{"formula": "Bi4S3Te3", "case": "sheet", "xc": "HSEsol", "EA [eV]": 4.9}
{"formula": "6H-ZnS", "case": "(10-10) facet, 11.1 Å film", "measured": "ZnS (zincblende, F-43m): electron affinity = 3.9 eV", "xc": "HSE06@PBE", "EA [eV]": 3.9}
{"formula": "orthorhombic GeS", "case": "atomically thin sheet, 2 layers", "measured": "GeS (Pnma): electron affinity = 4.11 eV (photoemission ionisation energy minus band gap)", "xc": "rev-vdW-DF2", "EA [eV]": 3.7}
{"formula": "AgKO2", "sg": "P21/c, no. 14", "case": "(010) facet, 7.4 Å film", "xc": "HSE06@PBE", "EA [eV]": 3.7}
{"formula": "GeO2", "sg": "I41/amd", "case": "(001) surface, 11.4 Å film", "xc": "LAK", "EA [eV]": 6.4}
{"formula": "HgSrBaAs2", "sg": "P3m1, no. 156", "case": "(11-20) facet, 6.9 Å film", "xc": "PBEsol", "EA [eV]": 3.0}
{"formula": "Pd2TeSe3", "case": "sheet", "xc": "PBEsol", "remark": "doubtful", "EA [eV]": 4.1}
{"formula": "Nb2O5", "case": "neutral O vacancy (V_O) (site 1 of 5) in a sheet, 28-atom cell", "xc": "HSE06", "EA [eV]": 6.2}
{"formula": "ordered Mg0.6Zn0.4O", "sg": "Immm, no. 71", "case": "(010) facet, 8.6 Å film", "xc": "PBE+D3(BJ)", "EA [eV]": 2.8}
{"formula": "HfSiO4", "sg": "Pmn21", "case": "(100) surface, 4.5 Å film", "xc": "PBEsol", "EA [eV]": 3.5}
{"formula": "ferroelectric LiTaO3", "sg": "R3c", "case": "(11-20) surface, 5.1 Å film", "xc": "PBEsol", "EA [eV]": 2.5}
{"formula": "wurtzite InN", "case": "(11-20) facet, 5.3 Å film", "measured": "InN (P63mc): electron affinity = 5.8 eV (approximate value)", "xc": "HSE06", "EA [eV]": 4.6}